With DFT-r2SCAN, we obtain for HfNb2MoC4 (C2/m) a cell volume per atom of 11 Å³ per atom.

With DFT-r2SCAN, we obtain for BaSrTl2I6 (R3) (+4.5% uniaxial strain along [0001]) a cell volume per atom of 51 Å³ per atom.

Measurements on CaGe2O5 (P1) find a volume of 11.28 Å³/atom (diffraction). With DFT-r2SCAN, we obtain for titanite-type CaGe2O5 (C2/c) a cell volume per atom of 11 Å³ per atom.

With r2SCAN+D3(BJ), we obtain for Al9Tl3N2 (P-3m1) a cell volume per atom of 18 Å³ per atom.

As measured, ZrTe (P-6m2) has a volume of 23.68 Å³/atom (diffraction). Calculations on zirconium monotelluride (I41md) with DFT-PBEsol yield a cell volume per atom of 23 Å³ per atom.

With r2SCAN+rVV10, we obtain for Mo2O2ICl7 (P1) (under 2 GPa) a cell volume per atom of 22 Å³ per atom.

With r2SCAN+D3(BJ), we obtain for SiP2O6F2 (P-3) a cell volume per atom of 11 Å³ per atom.

Calculations on Li2MgSiS4 (I-4) with DFT-HSE06 yield a cell volume per atom of 20 Å³ per atom.

Calculations on RbKC2O2 (Cmcm) (-1.5% uniaxial strain along [010]) with CHGNet 0.3.0 (machine-learned potential) yield a cell volume per atom of 18 Å³ per atom.

Calculations on Ba2Li6In (P-3m1) with DFT (LDA) yield a cell volume per atom of 26 Å³ per atom.

Calculations on TiSHCl (R3m) (ε_biax = -0.8% in the (0001) plane) with CHGNet 0.3.0+D3(BJ) (machine-learned potential) yield a cell volume per atom of 15 Å³ per atom.

In experiments on PtS2 (P-3m1), the volume is 18.26 Å³/atom (diffraction). Calculations on platinum disulfide (P21/c) with vdW-DF3-opt2 yield a cell volume per atom of 19 Å³ per atom.

With DFT-PBEsol, we obtain for Mg2HfGeO6 (R3) a cell volume per atom of 11 Å³ per atom.

With DFT (LDA), we obtain for C18H4Cl4As4S4 (P-1) a cell volume per atom of 15 Å³ per atom.

With DFT-HSE06, we obtain for strontium aluminum niobate (P4/mmm) (uniaxial [001] strain of +2%) a cell volume per atom of 12 Å³ per atom.

Calculations on SnSiO3 (R3m) with DFT-PBEsol yield a cell volume per atom of 10 Å³ per atom.

With DFT-r2SCAN, we obtain for Cd4GeSiO8 (P2/m) a cell volume per atom of 11 Å³ per atom.

Calculations on In3BAs4 (R-3m) (under 6 GPa) with DFT-PBEsol yield a cell volume per atom of 19 Å³ per atom.

Calculations on MgAl2SnO6 (P-3m1) (under 3 GPa) with SCAN+rVV10 yield a cell volume per atom of 11 Å³ per atom.

Calculations on Ta4SnC2Se (P-6m2) (+3% uniaxial strain along [1-100]) with DFT-r2SCAN yield a cell volume per atom of 16 Å³ per atom.

Calculations on Y5Cu4Ga (P4/mmm) (uniaxial [001] strain of -2.4%) with PET-MAD-S 1.6 (machine-learned potential) yield a cell volume per atom of 21 Å³ per atom.

In experiments on LiAlO2 (P41212), the volume is 10.52 Å³/atom (diffraction). With WC, we obtain for lithium aluminate (P63/mmc) a cell volume per atom of 10 Å³ per atom.

Calculations on Pd5Ni4 (I4/mmm) with DFT-PBEsol yield a cell volume per atom of 13 Å³ per atom.

Calculations on helium (P63/mmc) with r2SCAN+D3(BJ) (remark: doubtful) yield a cell volume per atom of 15 Å³ per atom.

With DFT-r2SCAN, we obtain for HfPt6Ag (Amm2) a cell volume per atom of 16 Å³ per atom.

Calculations on Mo4Rh8Co3Ni (Cm) (ε_biax = +2% in the (010) plane) with DFT-PBEsol yield a cell volume per atom of 13 Å³ per atom.

As measured, UMn4Al8 (I4/mmm) has a volume of 15.17 Å³/atom (diffraction). With DFT-PBEsol, we obtain for UMn4Al8 (I4/mmm) (remark: doubtful) a cell volume per atom of 15 Å³ per atom.

Calculations on CoAl6Ge2 (P-62m) (P-62m ordering, 50% unlike pairs) with DFT-PBEsol yield a cell volume per atom of 16 Å³ per atom.

With PET-OMAD-S (machine-learned potential), we obtain for In2AlGaSe4 (P1) a cell volume per atom of 26 Å³ per atom.

Calculations on Fe4CoPd3 (P4/mmm) with DFT-r2SCAN yield a cell volume per atom of 13 Å³ per atom.

With DFT-PBEsol, we obtain for Ca3Cu2O5 (Immm) (ε_biax = -1% in the (010) plane) a cell volume per atom of 12 Å³ per atom.

With WC, we obtain for SrCu (P63/mmc) a cell volume per atom of 29 Å³ per atom.